We ran r2SCAN+rVV10 on CsAg3O2 (P-3m1, No. 164) and found that its density is 5.80 g/cm³ and its cohesive energy is 3.11 eV/atom.
When RbCoPd4 (Cmmm) is calculated with r²SCAN, the density is 8.42 g/cm³, the energy above competing phases is 198 meV/atom, the cohesive energy is 3.47 eV/atom and the states at Fermi level is 0.63 per eV per atom.
We ran HSE06 on lead(II) disulfate (PbS2O7) (C2/c, No. 15) and found that its calculated least direct gap is 6.08 eV.
We ran r²SCAN on NaOH (Cmcm) and found that its shear modulus is 27.7 GPa and its Young's modulus is 68.5 GPa.
We ran r2SCAN+U on LiV2O4 (C2/m) and found that its volume is 10.5 Å³/atom. Experiment gives LiV2O4 (Fd-3m) a volume of 10.00 Å³/atom (295 K, diffraction).
When AsPS2Br4 (P1, No. 1) is calculated with r2SCAN+D4, the net moment is 0.00 μB/atom.
When cyclooctasulfur oxide (S8O) (Pca21, No. 29) is calculated with rev-vdW-DF2, the net moment is 0.00 μB/atom.
We ran r²SCAN on Ca2AgGa (Fm-3m, No. 225) and found that its volume is 24.7 Å³/atom.